Simulation summary

[r2SCAN+D3(BJ)] C₇H₆N₄Se (P1̄): mean atomic volume = 10.9 A^3/atom
[PET-OMat-S+D3(BJ) (machine-learned potential)] C₄H₅NO₄S (P1̄): mean atomic volume = 10.3 A^3/atom [lab value: volume 10.29 Å³/atom (150 K, diffraction)]
[PET-OMat-S (machine-learned potential)] ZrCo₆P₄ (P6̄m2): mean atomic volume = 11.5 A^3/atom
[PET-MAD-S 1.6+D3(BJ) (machine-learned potential)] Te (C2/c): mean atomic volume = 38.0 A^3/atom [lab value: Te (P3121): volume 34.00 Å³/atom (diffraction)]
[rVV10] C6H8As2 (P21/c), at 2 GPa: mean atomic volume = 9.6 A^3/atom
[DFT-r2SCAN] Ti₅C₂N₃ (Immm), +1.5% biaxial strain in the (001) plane: mean atomic volume = 10.0 A^3/atom
[DFT-HSE06] tetragonal YNbO₄ (I4₁/a), at 6 GPa: mean atomic volume = 11.8 A^3/atom [lab value: YNbO4 (C2/c) at ambient pressure: volume 12.22 Å³/atom (diffraction)]
[PET-OMAD-S (machine-learned potential)] MgZr4N5 (Immm), +3% biaxial strain in the (001) plane: mean atomic volume = 12.0 A^3/atom
[DFT-r2SCAN] CuAl3 (Pm-3m): mean atomic volume = 14.7 A^3/atom
[DFT-PBEsol] Sn₂GeSi (I4̄2d): mean atomic volume = 27.7 A^3/atom
[DFT-PBEsol] In₄BaAs₂ (R3̄m): mean atomic volume = 26.7 A^3/atom
[HSE06+D3] CdI2-type SiS2 (P-3m1), at 4 GPa: mean atomic volume = 16.5 A^3/atom [lab value: SiS2 (I-42d) at ambient pressure: volume 21.34 Å³/atom (diffraction)]